Computed values

When zinc-blende cadmium selenide in #216 is calculated with r2SCAN+D4, the electron effective mass for density of states calculations is 0.10 m0, the minimum interband spacing to the next-higher band over near-edge electron states is 5.00 eV, the minimum directional electron effective mass is 0.11 m0, the largest principal value of the conduction-band effective mass tensor is 0.11 m0, the interband spacing to the next-higher band at the electron band edge is 5.00 eV and the valence-band DOS effective mass is 2.09 m0. Experimentally, CdSe (F-43m) has an electron mass of 0.119 m_e (film, doped, 10.5 nm, 4.2 K, cyclotron resonance). We ran r2SCAN meta-GGA on LaTi2O5F in Pnma and found that its highest zone-centre vibrational wavenumber excluding the longitudinal-optical (LO) shift is 852 cm⁻¹, its absolute Raman efficiency of the dominant line in the 120–400 cm⁻¹ window is 274.5 10⁻⁹ per cm and steradian, its total Raman scattering efficiency in the 120–400 cm⁻¹ range (excluding LO modes) is 1624.5 10⁻⁹ per cm and steradian and its integrated intensity of the strongest Raman peak between 120 and 400 cm⁻¹ relative to the whole spectrum is 10 %. When Li2MgPt4Zn in #123 is calculated with GGA-PBEsol, the room-temperature resistivity is 4.1 μΩ-cm. When Hf2MoTc in Fm-3m is calculated with r2SCAN meta-GGA, the average volume per atom is 17.6 Å^3/atom.